Task: estimate the DFT-PBEsol result for Y3LaO6 (space group Cm).
Answer: a 13.30 angstrom, length of lattice vector b 3.673 angstrom, cell parameter along the c axis 6.500 angstrom, mass density 5.968 g/cm^3, average nearest-neighbour interatomic distance 2.252 angstrom and angle between the a and c axes of the conventional cell 118.5 °

Task: estimate the DFT-r2SCAN result for Sb substituting for Si (next to 7 Co, 5 Ge and 1 Si) in Co2GeSi (space group P21) (25% Sb).
Answer: a 4.537 angstrom, length of lattice vector b 4.553 angstrom, cell parameter along the c axis 9.256 angstrom, doped-site bond distance d_avg, averaged over the 13 nearest neighbours 2.718 angstrom and atomic volume change ΔΩ/Ω_0 6.204 %

Task: estimate the r2SCAN+D3(BJ) result for TiPtSe2Te2 (space group Pm).
Answer: a 6.220 angstrom, length of lattice vector b 3.740 angstrom and cell parameter along the c axis 6.263 angstrom

Task: estimate the DFT-PBE result for Nb at the W position (NbW) in WTa2ZrC4 (space group Cmmm) (substitution level 1/4).
Answer: a 6.373 angstrom, length of lattice vector b 9.015 angstrom, cell parameter along the c axis 3.188 angstrom, doped-site bond distance d_avg, averaged over the 6 nearest neighbours 2.228 angstrom and atomic volume change ΔΩ/Ω_0 0.484 %

Task: estimate the DFT-PBE result for α-gallium.
Answer: a 4.587 angstrom, length of lattice vector b 7.782 angstrom, cell parameter along the c axis 4.604 angstrom, mass density 5.636 g/cm^3, average nearest-neighbour interatomic distance 2.545 angstrom and closest atom–atom distance 2.545 angstrom
Measurements on Ga (Cmce) find a = 4.52 Å (A11, 293 K, on the paper's own axes) and a density of 5.93 g/cm³ (293 K).

Q: What does DFT-PBE give for W at the Re position (WRe) in RuReTi2 (space group Fm-3m) (substitution level 1/8)?
A: The a is 6.207 angstrom, the doped-site bond distance d_avg, averaged over the 8 nearest neighbours is 2.713 angstrom and the atomic volume change ΔΩ/Ω_0 is 0.368 %.

Q: What does DFT-r2SCAN give for As at the Se position (AsSe) in CdMg2Se2S (space group Cmc2_1) (8.33% As-doped)?
A: The a is 12.62 angstrom, the length of lattice vector b is 7.283 angstrom, the cell parameter along the c axis is 6.765 angstrom, the doped-site bond distance d_avg, averaged over the 4 nearest neighbours is 2.625 angstrom and the atomic volume change ΔΩ/Ω_0 is 0.263 %.

Task: estimate the DFT-PBEsol result for F at the O position (FO) (site 2 of 4) in ordered Hf0.5Ti0.5O2 (space group P2_1/m) (12.5% F-doped).
Answer: a 6.356 angstrom, length of lattice vector b 3.894 angstrom, cell parameter along the c axis 8.806 angstrom, doped-site bond distance d_avg, averaged over the 2 nearest neighbours 2.015 angstrom and atomic volume change ΔΩ/Ω_0 -1.365 %

Q: What does DFT-PBEsol give for MnS (manganese monosulfide) (space group Fm-3m) (remark: not the ground state)?
A: The a is 4.950 angstrom.
In experiments on it, a = 5.221 Å (rock salt, 299 K).

Task: estimate the DFT-PBEsol result for TiHfPb2O6 (space group P4mm).
Answer: a 3.998 angstrom, mass density 9.278 g/cm^3, average nearest-neighbour interatomic distance 2.070 angstrom and Hf–neighbour distance averaged over the 5 closest atoms 2.021 angstrom

Q: What does DFT-r2SCAN give for Al4InYN6 (space group Cm)?
A: The a is 5.694 angstrom, the length of lattice vector b is 9.940 angstrom, the cell parameter along the c axis is 5.145 angstrom, the mass density is 4.513 g/cm^3, the average nearest-neighbour interatomic distance is 1.939 angstrom and the In–neighbour distance averaged over the 4 closest atoms is 2.195 angstrom.

Q: What does PBE+D3(BJ) give for W2NbS3Se3 (space group Cm)?
A: The a is 12.29 angstrom, the length of lattice vector b is 3.277 angstrom, the cell parameter along the c axis is 9.840 angstrom, the mass density is 7.767 g/cm^3, the average nearest-neighbour interatomic distance is 2.452 angstrom and the angle between the a and c axes of the conventional cell is 121.1 °.

Q: What does DFT-PBEsol give for RuSn2 (space group I4/mcm)?
A: The a is 6.357 angstrom, the cell parameter along the c axis is 5.712 angstrom, the mass density is 9.742 g/cm^3, the average nearest-neighbour interatomic distance is 2.776 angstrom and the closest atom–atom distance is 2.776 angstrom.
In the lab, RuSn2 (I4/mcm) shows a = 6.389, c = 5.693 Å (diffraction).

Q: What does DFT-PBE give for TaAs (space group P-6m2) (under +1.5% of biaxial strain in the (0001) plane)?
A: The a is 3.468 angstrom and the cell parameter along the c axis is 3.446 angstrom.

Q: What does DFT-r2SCAN give for In at the Ti position (InTi) in TiZr2HfO8 (space group I-4) (substitution level 1/4)?
A: The a is 5.056 angstrom, the cell parameter along the c axis is 10.42 angstrom, the doped-site bond distance d_avg, averaged over the 4 nearest neighbours is 2.057 angstrom and the atomic volume change ΔΩ/Ω_0 is 1.021 %.

Q: What does DFT-r2SCAN give for Ge substituting for Ga (site 2 of 2) in GaAlAsSb (space group Pm) (12.5% Ge)?
A: The a is 6.890 angstrom, the length of lattice vector b is 4.170 angstrom, the cell parameter along the c axis is 7.252 angstrom, the doped-site bond distance d_avg, averaged over the 4 nearest neighbours is 2.603 angstrom and the atomic volume change ΔΩ/Ω_0 is 0.555 %.

Task: estimate the DFT-r2SCAN result for Pd2CaP2 (space group I4/mmm).
Answer: a 4.149 angstrom and cell parameter along the c axis 9.695 angstrom
As measured, Pd2CaP2 (I4/mmm) has a = 4.147 Å (ThCr2Si2 type, X-ray powder diffraction).

Task: estimate the DFT-PBEsol result for ScTaO4 (scandium tantalate) (space group C2/m).
Answer: a 12.86 angstrom, length of lattice vector b 3.899 angstrom, cell parameter along the c axis 6.804 angstrom, mass density 5.908 g/cm^3, average nearest-neighbour interatomic distance 1.936 angstrom and angle between the a and c axes of the conventional cell 107.2 °

Task: estimate the DFT-PBE result for As at the Si position (AsSi) (next to 2 Si and 2 Sn) in ordered Sn0.25Si0.75 (space group P-4m2) (substitution level 1/24).
Answer: a 4.075 angstrom, cell parameter along the c axis 5.787 angstrom, doped-site bond distance d_avg, averaged over the 4 nearest neighbours 2.593 angstrom and atomic volume change ΔΩ/Ω_0 0.545 %

Q: What does DFT-PBEsol give for B33 ZrNi (space group Cmcm)?
A: The a is 3.256 angstrom, the length of lattice vector b is 9.870 angstrom, the cell parameter along the c axis is 4.018 angstrom, the mass density is 7.711 g/cm^3, the average nearest-neighbour interatomic distance is 2.617 angstrom and the closest atom–atom distance is 2.590 angstrom.
In the lab, it shows a = 3.268, b = 9.937, c = 4.101 Å (diffraction, on the paper's own axes).

Task: estimate the DFT-r2SCAN result for P at the C position (PC) in AlNb3CN3 (space group Pmm2) (substitution level 1/4).
Answer: a 3.076 angstrom, length of lattice vector b 4.426 angstrom, cell parameter along the c axis 6.324 angstrom, doped-site bond distance d_avg, averaged over the 6 nearest neighbours 2.401 angstrom and atomic volume change ΔΩ/Ω_0 3.579 %

Task: estimate the DFT-PBE result for As substituting for Se in SrAgSeF (space group P4/nmm) (12.5% As).
Answer: a 4.202 angstrom, cell parameter along the c axis 9.384 angstrom, doped-site bond distance d_avg, averaged over the 4 nearest neighbours 2.667 angstrom and atomic volume change ΔΩ/Ω_0 0.202 %

Task: estimate the DFT-PBEsol result for rhombohedral aluminium carbide.
Answer: a 3.339 angstrom, cell parameter along the c axis 24.99 angstrom, mass density 2.973 g/cm^3, average nearest-neighbour interatomic distance 1.966 angstrom and closest atom–atom distance 1.920 angstrom
Experimentally, it has a = 3.33, c = 24.98 Å (D7_1 type) and a density of 3 g/cm³ (X-ray density, X-ray diffraction).

Q: What does DFT-PBE give for ordered LiBr0.75Cl0.25 (space group Pm-3m)?
A: The a is 5.426 angstrom.

Q: What does DFT-PBEsol give for W substituting for Ta in Ta2O5 (space group Pbam) (1 in 8)?
A: The a is 5.693 angstrom, the length of lattice vector b is 11.94 angstrom, the cell parameter along the c axis is 3.577 angstrom, the doped-site bond distance d_avg, averaged over the 5 nearest neighbours is 1.882 angstrom and the atomic volume change ΔΩ/Ω_0 is -0.147 %.

Task: estimate the DFT-PBEsol result for TiHfMgO5 (space group C2/m).
Answer: a 10.03 angstrom, length of lattice vector b 3.863 angstrom, cell parameter along the c axis 10.17 angstrom, mass density 5.576 g/cm^3, average nearest-neighbour interatomic distance 1.946 angstrom and angle between the a and c axes of the conventional cell 91.83 °

Q: What does DFT-PBEsol give for As substituting for S in spinel CuTi2S4 (space group Fd-3m) (12.5% As)?
A: The a is 9.933 angstrom, the doped-site bond distance d_avg, averaged over the 4 nearest neighbours is 2.458 angstrom and the atomic volume change ΔΩ/Ω_0 is 1.800 %.

Q: What does DFT-PBEsol give for Cu2GeTe3 (copper germanium telluride) (space group Imm2)?
A: The a is 4.269 angstrom, the length of lattice vector b is 12.55 angstrom, the cell parameter along the c axis is 5.861 angstrom, the mass density is 6.161 g/cm^3, the average nearest-neighbour interatomic distance is 2.544 angstrom and the closest atom–atom distance is 2.528 angstrom.
In experiments on it, a = 4.212 Å (X-ray powder diffraction, on the paper's own axes). In experiments on Cu2GeTe3 (phase not stated), the density is 5.92 g/cm³.

Task: estimate the DFT-PBE result for CuAuNa6O4 (space group Cmmm).
Answer: a 13.47 angstrom, length of lattice vector b 13.86 angstrom, cell parameter along the c axis 4.628 angstrom, mass density 3.556 g/cm^3, average nearest-neighbour interatomic distance 2.118 angstrom and Cu–neighbour distance averaged over the 2 closest atoms 1.810 angstrom

Task: estimate the DFT-PBEsol result for Zr at the Sc position (ZrSc) (site 2 of 2) in RuSc2LaO6 (space group R3) (25% Zr-doped).
Answer: a 5.475 angstrom, cell parameter along the c axis 14.67 angstrom, doped-site bond distance d_avg, averaged over the 6 nearest neighbours 2.105 angstrom and atomic volume change ΔΩ/Ω_0 2.700 %

Q: What does DFT-PBEsol give for Ba at the K position (BaK) (next to 6 Cl) in ordered KCl0.75Br0.25 (space group R-3m) (in-plane biaxial strain of +1%, (0001) orientation (pseudocubic {111}), 1-in-16 substitution)?
A: The a is 4.511 angstrom, the cell parameter along the c axis is 44.35 angstrom, the doped-site bond distance d_avg, averaged over the 6 nearest neighbours is 3.060 angstrom and the atomic volume change ΔΩ/Ω_0 is 2.281 %.

Task: estimate the DFT-PBEsol result for AlTiO3 (space group R3c).
Answer: a 4.959 angstrom, cell parameter along the c axis 13.33 angstrom, mass density 4.311 g/cm^3, average nearest-neighbour interatomic distance 1.898 angstrom and Al–neighbour distance averaged over the 6 closest atoms 1.932 angstrom